Calculated properties

Compound & Case & experimental value & Functional & V/N [Å³/atom] \\
\hline
chalcopyrite silver gallium diselenide & - & volume = 24.42 Å³/atom (diffraction) & PBE+D3 & 24.9 \\
TiNiSi-type MnNiGe & +1.2% uniaxial strain along [010] & - & PET-OMat-S (machine-learned potential) & 13.1 \\